First-principles data

When an isolated sheet of ordered W$_{0.5}$Mo$_{0.5}$Se$_2$ in Pmma (1 monolayer) is calculated with rev-vdW-DF2 (remark: doubtful), the average electron effective mass is 0.50 mₑ.
When a (11-20) slab of Li$_5$Al$_4$ in P-3m1 (6.7 Å slab) is calculated with r2SCAN, the work function is 4.07 eV.
We ran HSEsol on ordered Ta$_{0.5}$Nb$_{0.5}$P in Pc (remark: doubtful: it includes the strain energy of another functional's geometry) and found that its E$_{mix}$ (ref. NbP and TaP, both I41md) is -1.779 meV/atom.
When a Zr dopant on a Ti site in TiW$_2$ in P-3m1 (1 out of 9) is calculated with PBE, the density of states within about 0.4 eV of the Fermi energy is 0.906 states/eV per atom.
We ran HSE06 on a (11-20) slab of In$_3$PAs$_2$ in P3m1 (8.5 Å slab) and found that its calculated band gap E$_g$ is 1.69 eV. In experiments on bulk In3PAs2 (alloy, F-43m), the band gap is 0.7 eV (0 K, transmission edge and photoluminescence).
When an isolated sheet of SnGe$_2$S$_3$Se$_3$ in P31m (2-layer stack) is calculated with PBE+D3(BJ) (remark: doubtful), the conduction band minimum below the vacuum level is 5.35 eV.
When a neutral O interstitial in Zr3CN in R3c (30-atom cell) is calculated with PBE, the largest displacement of a host atom is 0.110 Å.
When Mg$_6$S$_3$Te$_2$Se in P31m is calculated with HSE06@PBE, the calculated band gap E$_g$ is 2.73 eV.
We ran r²SCAN+rVV10 on Pb substituting for Sb in rhombohedral SbI3 in R-3 (under -0.5% of biaxial strain in the (0001) plane, 1 in 8) and found that its energy of substitution is -0.18 eV.
We ran LDA on an isolated sheet of Janus PtSSe in P3m1 (2-layer stack) and found that its calculated band gap E$_g$ is 0.33 eV.
When BaRu$_2$P$_2$ in I4/mmm is calculated with PBEsol, the calculated band gap E$_g$ is 0.00 eV.
When Ti2Ni2AlSb in R3m is calculated with LDA, the calculated largest spacing between adjacent energy levels near the Fermi level is 0.505 eV and the calculated highest occupied to lowest unoccupied eigenvalue gap is 0.505 eV.
When Fe (iron) in Fm-3m is calculated with rSCAN, the calculated band gap E$_g$ is 0.00 eV. Experiment gives Fe (phase not stated) a band gap of 0 eV (a metal, no gap).
We ran PBE on Si$_2$CGe in P3m1 and found that its density of states within about 0.2 eV of the Fermi energy is 0.175 states/eV per atom.
When an isolated sheet of ordered In$_{0.5}$Ga$_{0.5}$S in R3m (2-layer stack) is calculated with revPBE+D3(BJ), the calculated lowest direct bandgap is 1.530 eV.
When a (11-20) slab of wurtzite aluminum nitride (6.3 Å slab) is calculated with PBE, the conduction band minimum below the vacuum level is 3.09 eV. As measured, AlN (wurtzite, P63mc) has an electron affinity of 1.9 eV (298 K).